[SevenNet-l3i5 (machine-learned potential)] Ca2Pb4Se3S3 (P2/m): bulk modulus = 50 GPa
[r²SCAN] UAuSb2 (P4/nmm), (001)-plane biaxial strain: +3%, cell clamped out of plane: computed band gap = 0.0 eV
[HISS] LaSm3N4 (Pm-3m), -2.4% strain applied along the [110] axis: largest spin moment on one atom = 4.949 μB
[optB88-vdW] InGaSeTe (P-6m2): volume = 31 Å³ per atom
[LDA] Re5Ni (P4/mmm): density of states within about 0.2 eV of the Fermi level = 1.009 states/eV per atom
[PBEsol] SbTaO4 (Cmc21): computed smallest direct gap = 2.738 eV; vs measured: SbTaO4 (Pna21): band gap = 3.7 eV (powder, diffuse reflectance)
[PBEsol] YPd2Sn2 (I4/mmm) (remark: without LO-TO splitting): highest zone-center phonon = 214 cm⁻¹
[PET-OMat-S (machine-learned potential)] Ta5C4N (R-3m): volume = 11 Å³ per atom
[SevenNet-0 (machine-learned potential)] uranium diarsenide (Pnma), biaxial ε_∥ = +2.4%, (100) plane: volume = 22 Å³ per atom; vs measured: unstrained UAs2 (P4/nmm): volume = 21.15 Å³/atom (diffraction)
[PBEsol] PdIn2F5 (P4/mmm): density of states within about 0.2 eV of the Fermi level = 0.067 states/eV per atom
[vdW-DF3-opt1] CFN (Pmmn): formation energy = 0.0 eV per atom
[HSE06] MgZn5S4Se2 (P3m1), at 2 GPa: change in volume = -2.667 %
[PBEsol] BaLa2PbO6 (R-3): onset of strong absorption (10 per μm) = 2.914 eV, reflectance at 589 nm = 16.62 %, refractive index at 589 nm = 2.376, extinction coefficient at 589 nm = 0.000, refractive index at 193 nm = 1.918, extinction coefficient at 193 nm = 1.183
[HSE12+SOC] MoWCo4Ni2 (Cmmm): density of states within about 0.2 eV of the Fermi level = 0.339 states/eV per atom
[PET-MAD-S 1.6 (machine-learned potential)] Ag4PbGeSe2Te4 (Cm): shear modulus (Hill average) = 9.19 GPa, Young's modulus (Hill average) = 25.42 GPa, Poisson's ratio (Hill average) = 0.382, longitudinal speed of sound in a polycrystal = 2.725 km/s, transverse speed of sound in a polycrystal = 1.190 km/s, elastic Debye temperature = 129.6 K
[HSEsol] ceria (ceric oxide): computed band gap = 3.7 eV; vs measured: band gap = 3.25 eV (fluorite, powder, diffuse reflectance)
[HSE06] Rb4Te3Se (Pm), biaxial ε_∥ = -1.5%, (001) plane: longest distance from Rb to its first shell of neighbours = 4.141 Å, strain normal to the (001) plane = 1.098 %
[r²SCAN] TiVCr2N4 (Pmm2), P = 4.5 GPa (remark: doubtful: two programs disagree under PBEsol): reflectance at 589 nm = 41.20 %, extinction coefficient at 589 nm = 2.183, extinction coefficient at 193 nm = 1.715
[LDA] urea phase IV (CH4N2O), P = 2 GPa: hole mass (harmonic mean over directions) = 2.739 m_e
[r2SCAN-L] MnPtCu2 (I4/mmm), spins parallel: volume = 13 Å³ per atom
[r2SCAN+D3(BJ)] Br3F (Cmc21): hole mass (harmonic mean over directions) = 2.303 m_e
[GLLB-SC] HfZrTi2O8 (Cm), biaxial ε_∥ = -1.6%, (001) plane (remark: doubtful): hole mass (harmonic mean over directions) = 1.428 m_e
[r²SCAN] AlAgF6 (R-3), -2% strain applied along the [0001] axis (remark: doubtful: the average over energy may be far from the value at the Fermi level itself, and can even change the other way): density of states within about 0.2 eV of the Fermi level = 1.328 states/eV per atom
[r2SCAN+D3(BJ)] vanadium(IV) selenide (R3m): magnetic moment = 0.3 μB per atom